PBE run on FePt [Pm-3m], using the FeCo cell parameters finished: density of states within about 0.2 eV of the Fermi level = 1.304 states/eV per atom, mean Fermi velocity = 3.811 10⁵ m/s, spin polarisation near the Fermi level = -42.25 %, largest spin moment on one atom = 2.441 μB [lab value: unstrained FePt (CuAuI type, P4/mmm): ordered moment = 2.8 μB (for Fe, 300 K, atomically ordered)]
revTPSS run on zincblende SiGe finished: theoretical smallest direct gap = 1.784 eV
SevenNet-0 (machine-learned potential) run on CuAu-type NaBi finished: volume = 29 Å³ per atom
rev-vdW-DF2 run on Si8C7Ge [P3m1], 4 GPa finished: volume = 12 Å³ per atom
optB86b-vdW run on HfTiS4, 2D slab finished: hole mass (harmonic mean over directions) = 0.195 m_e
PBE+D3(BJ) run on CdZnSSe [P3m1] finished: volume = 24 Å³ per atom
PBEsol run on hexagonal-diamond Ge, (10-10) biaxial strain, ε = +1.2% (remark: without LO-TO splitting) finished: top optical phonon = 283 cm⁻¹ [lab value: unstrained Ge (4-layer polytype, P63/mmc): highest zone-centre phonon = 299 cm⁻¹ (powder, Raman)]
PET-MAD-S 1.6+D3(BJ) (machine-learned potential) run on HgZn3S4 [Pm], 4.5 GPa finished: volume = 20 Å³ per atom